Q: What does r2SCAN meta-GGA give for Hf13TaAs14 [P63]?
A: The bulk modulus is 137 GPa.

Q: What does r2SCAN meta-GGA give for the (0001) surface of Hf4Ir2Pd2Sn2SbAs [R3m] (remark: may be polar)?
A: The surface energy is 1.70 J/m2.

Task: estimate the r2SCAN meta-GGA result for tetragonal In$_2$WO$_4$ [I4/mmm].
Answer: density 6.76 g/cm³, energy above competing phases 218 meV/atom, cohesive energy 5.02 eV/atom and states at Fermi level 0.10 per eV per atom

Task: estimate the DFT (PBEsol) result for BaZn(PO4)F [P21/c].
Answer: calculated band gap 4.20 eV

Q: What does DFT (PBEsol) give for a neutral missing nitrogen atom in rhombohedral NaYZr$_2$N$_4$ [R$\bar{3}$m] (N-rich limit)?
A: The defect formation energy is 3.15 eV.

Task: estimate the r²SCAN+rVV10 result for rhombohedral ordered GaSn$_{0.5}$Ge$_{0.5}$Te [R3m].
Answer: energy of formation -0.26 eV/atom

Task: estimate the r2SCAN meta-GGA result for Sc5Ti2Al13 [P4/mmm].
Answer: density 3.21 g/cm³, energy above competing phases 133 meV/atom, cohesive energy 4.19 eV/atom and states at Fermi level 0.46 per eV per atom

Q: What does r2SCAN meta-GGA give for the (100) surface of Co3Pt [P2/c] (slab: large)?
A: The adsorption energy of O by r2SCAN is 0.67 eV.

Task: estimate the r²SCAN+rVV10 result for cubic Ga$_7$As$_5$Se$_3$ [P2$_1$3].
Answer: energy of formation -0.51 eV/atom

Q: What does r²SCAN+rVV10 give for orthorhombic ordered Mg$_{0.5}$Cd$_{0.5}$S [Pna2$_1$]?
A: The shear modulus is 18 GPa and the Young's modulus is 49 GPa.

Task: estimate the HSE06 hybrid DFT result for pyrochlore Hg$_2$Nb$_2$O$_7$.
Answer: calculated band gap 2.09 eV
Experimentally, Hg2Nb2O7 (Fd-3m) has a band gap of 1.8 eV (n-type electrode).

Q: What does r²SCAN+rVV10 give for orthorhombic CsLi$_2$TlSiO$_4$ [Ima2]?
A: The shear modulus is 28 GPa and the Young's modulus is 73 GPa.

Q: What does r²SCAN+rVV10 give for monoclinic BaSc$_2$ZrS$_6$ [C2/m]?
A: The energy of formation is -2.18 eV/atom.

Q: What does r2SCAN meta-GGA give for orthorhombic ReB [Pnma]?
A: The bulk modulus is 384 GPa.

Task: estimate the r²SCANh result for Sr8CrSn7O24 [P-1].
Answer: density 6.35 g/cm³ and energy above competing phases 17 meV/atom

Task: estimate the HSE06 hybrid DFT result for pre-perovskite PbTiO$_3$ [I4/m].
Answer: volume 14.8 Å³/atom
As measured, it has a volume of 14.65 Å³/atom (293 K, diffraction).

Task: estimate the r2SCAN meta-GGA result for ZrTiMnAl3 [P63mc].
Answer: volume 16.6 Å³/atom

Task: estimate the r2SCAN meta-GGA result for hexagonal HfFeSi [P$\bar{6}$2m].
Answer: lead of parallel spins over the best other order -118 meV per magnetic atom

Q: What does r²SCAN+rVV10 give for rhombohedral ordered Ga$_{1.75}$Al$_{0.25}$O$_3$ [R$\bar{3}$]?
A: The density is 6.22 g/cm³, the energy above competing phases is 10 meV/atom and the cohesive energy is 5.25 eV/atom.

Q: What does r²SCAN+rVV10 give for Ge5Te4S [Imm2]?
A: The density is 5.82 g/cm³, the energy above competing phases is 73 meV/atom and the cohesive energy is 3.38 eV/atom.

Task: estimate the DFT-LDA result for orthorhombic K$_3$Au [Cmcm] (compare: mixture).
Answer: volume in LDA 40.69 Å³ per atom and formation energy in LDA -0.110 eV per atom

Q: What does r²SCAN+U+rVV10 give for triclinic Na$_2$Cu(SO$_4$)$_2$ [P$\bar{1}$]?
A: The volume is 12.7 Å³/atom.

Task: estimate the r2SCAN meta-GGA result for the (100) surface of tetragonal Ni$_4$H$_3$ [I4/mmm].
Answer: surface energy 1.68 J/m2

Task: estimate the r2SCAN meta-GGA result for the (001) surface of MoCoIr2 [Cmcm] (remark: on (001), O next to Mo, H to Ir and Mo).
Answer: barrier to splitting adsorbed H2O in r2SCAN 0.60 eV and transition-state energy for splitting H2O in r2SCAN -0.26 eV

Q: What does r²SCAN+rVV10 give for the (100) surface of triclinic LiBaAl$_3$N$_4$ [P$\bar{1}$]?
A: The surface energy is 1.27 J/m2.

Task: estimate the r2SCAN meta-GGA result for Pt2Nb14N13 [R3m].
Answer: volume 11.4 Å³/atom

Task: estimate the learned potential, on a structure that it relaxed and DFT didn't result for the (100) surface of cubic Li$_3$TaTe$_4$ [I$\bar{4}$3m] (slab: large).
Answer: adsorption energy of H by a learned potential, on a structure that it relaxed and DFT didn't 0.93 eV, adsorption energy of S by a learned potential, on a structure that it relaxed and DFT didn't -0.16 eV and adsorption energy of H less that of S by a learned potential, on a structure that it relaxed and DFT didn't 1.10 eV

Task: estimate the r2SCAN meta-GGA result for LiLa3Ta2O8F4 [I41/a].
Answer: bulk modulus 103 GPa

Q: What does r2SCAN meta-GGA give for a neutral missing nickel atom in orthorhombic WMo$_2$Ni$_3$Pd$_3$ [Pmmm]?
A: The change of the net moment by a vacancy is 0.00 μB.

Task: estimate the r2SCAN meta-GGA result for Sr12GdBi11Cu12S36 [Pm].
Answer: density 5.50 g/cm³, energy above competing phases 12 meV/atom and cohesive energy 3.96 eV/atom

Q: What does r2SCAN meta-GGA give for orthorhombic Ti$_7$N$_8$ [Cmmm]?
A: The shear modulus is 179 GPa and the Young's modulus is 439 GPa.

Q: What does r²SCAN+U give for the (111) surface of monoclinic BeV$_2$O$_4$ [P2$_1$/c]?
A: The ionization energy is 4.60 eV.